Nb₃B₄ (space group #71), treated as non-magnetic | r2SCAN | volume per atom 10.5 A^3/atom; vs measured: Nb3B4 (Immm): volume = 10.97 Å³/atom (diffraction)